Simulation summary

DFT-PBEsol run on orthorhombic Al₂Ba₂Zn(010) [Immm, #71], 6.8 Å film finished: surface formation energy = 0.7 J m-2
SCAN+rVV10 run on trigonal Ag₂Co₃ [P3m1, #156], Pd-on-Ag substitution (site 3 of 4), 25% Pd finished: average DOS within approximately ±0.4 eV of the Fermi level = 0.743 states/eV per atom, DOS spin polarization near EF = -62.93 %, total magnetic moment per cell = 11.46 Bohr magnetons, max. atomic spin moment ms = 2.086 Bohr magnetons
DFT-PBEsol run on monoclinic AlI₄Tl [P2₁/c, #14], neutral I vacancy (site 2 of 4), 24-atom cell finished: total magnetic moment per cell = 1 Bohr magnetons, max. atomic spin moment ms = 0.289 Bohr magnetons
v2-sregTM run on triclinic Ga₂Mg₅Rh₄(001) [P1̄, #2], 7.5 Å film finished: work function = 3.9 eV
DFT-r2SCAN run on tetragonal Hf₂RuSi₂ [P4/mbm, #127] finished: average DOS within approximately ±0.4 eV of the Fermi level = 0.372 states/eV per atom
r2SCAN+SOC run on trigonal Ba₃O₉Sc₂Ta [P3̄m1, #164], neutral Sc vacancy, 30-atom cell, from the pure elements finished: formation enthalpy = 15.6 eV
DFT-r2SCAN run on monoclinic ordered CsPbI₀.₇₅Cl₂.₂₅ [Pm, #6] finished: directionally averaged hole effective mass (harmonic mean) = 1.766 m_e, excess enthalpy over a mechanical mixture of Pnma CsPbI₃ and Pnma CsPbCl₃ = 17.59 meV atom⁻¹
DFT-PBEsol run on orthorhombic C₃V₄ [Cmmm, #65], neutral H in an interstitial position, 28-atom cell, C-rich finished: formation enthalpy = -0.7 eV
DFT-r2SCAN run on rhombohedral LaRhSn₂ [R3̄m, #166], Pd-on-Rh substitution, 1 in 8 finished: average DOS within approximately ±0.4 eV of the Fermi level = 0.479 states/eV per atom
r2SCAN+SOC run on orthorhombic MoSi₄TiW₂ [Pmm2, #25], In-on-Si substitution (next to 4 Mo, 6 Si and 2 W), 1 in 16 finished: average DOS within approximately ±0.4 eV of the Fermi level = 0.474 states/eV per atom
DFT (LDA) run on monoclinic NbO₅V [P2₁/m, #11] (remark: doubtful) finished: me* = 1.04 m_e
PET-OMat-S+D3(BJ) (machine-learned potential) run on orthorhombic EuI₂ [Pnma, #62] finished: mean atomic volume = 40 Å^3/atom [lab value: volume 41.82 Å³/atom (293 K, diffraction)]
MACE-MPA-0 (machine-learned potential) run on tetragonal CuTi₄Zn [P4/mmm, #123] finished: incompressibility = 124 GPa
RS-DDH run on tetragonal ordered AcOBr₀.₅Cl₀.₅ [P4mm, #99] finished: calculated E_gap = 6.4 eV
DFT-HSE06 run on hexagonal AuIn₃Rh₂Y₃ [P6̄2m, #189], Cd-on-In substitution, 5.56% Cd finished: average DOS within approximately ±0.4 eV of the Fermi level = 0.524 states/eV per atom
r2SCAN+SOC run on tetragonal AuPt₄(100) [I4/m, #87], 9.4 Å film finished: work function = 5.4 eV
BEEF-vdW run on tetragonal Mg₃RuSc₄ [P4/mmm, #123] (remark: doubtful: it includes the strain energy of another functional's geometry) finished: heat of formation = -0.2 eV atom⁻¹
PET-OMat-S (machine-learned potential) run on SrCa2Zn2Ga7 [R-3m] finished: Debye characteristic temperature from elastic data = 279.3 K
WC run on orthorhombic PbPd₄Sn [Pmn2₁, #31] (remark: doubtful: it includes the strain energy of another functional's geometry) finished: excess enthalpy over a mechanical mixture of Pnma Pd₂Sn and Pnma Pd₂Pb = 11.14 meV atom⁻¹
DFT-r2SCAN run on double perovskite Cl₆Cs₂NaSb, neutral Sb vacancy, 40-atom cell (remark: doubtful: two programs disagree under PBEsol) finished: total magnetic moment per cell = 1 Bohr magnetons
DFT-PBEsol run on trigonal LaPbPd [P31m, #157], Mg-on-Pb substitution, 1 in 9 finished: average DOS within approximately ±0.4 eV of the Fermi level = 0.481 states/eV per atom
DFT (LDA) run on KBiSTe [R3m], (11-20) surface, 4.3 Å film finished: electron affinity χ = 2.6 eV
DFT-PBEsol run on trigonal CSc₂ [P3̄m1, #164], Ti-on-Sc substitution, 1 in 18 finished: substitutional energy = -0.1 eV
DFT-r2SCAN run on InCrO3 [R-3] finished: magnetic moment = 0.6 μB per atom
optB86b-vdW run on zinc-blende PoZn(110), 20.0 Å film finished: ionization potential (IP) = 4.8 eV
HISS run on rhombohedral AsBi₂Te [R3̄m, #166] finished: calculated E_gap = 0.0 eV
PET-OMAD-S (machine-learned potential) run on HfPd3Te7Se [P3m1], Br substituting for Te (site 2 of 7), 1 in 21 (remark: doubtful: it includes the strain energy of another functional's geometry) finished: substitutional energy = -0.3 eV
DFT-HSE06 run on Ag3Sn [I4/mmm], Cd substituting for Ag (site 1 of 2), 1 in 24 finished: average DOS within approximately ±0.4 eV of the Fermi level = 0.261 states/eV per atom
PET-OMat-S (machine-learned potential) run on tetragonal AlCuIrRu [P4mm, #99], Pd-on-Cu substitution, 1 in 8 finished: substitutional energy = -0.7 eV
DFT-PBEsol run on tetragonal Ni₂RuSc₅ [I4/mcm, #140], neutral B in an interstitial position, 32-atom cell finished: average DOS within approximately ±0.4 eV of the Fermi level = 0.903 states/eV per atom
sX-LDA run on MgCd3ZnS3Se2 [Cm] finished: calculated E_gap = 1.9 eV
DFT-PBEsol run on Ta4Nb2Mo [Cmmm] finished: vL (polycrystal) = 4.475 km/s, vt (polycrystal) = 1.917 km/s, Debye characteristic temperature from elastic data = 247.4 K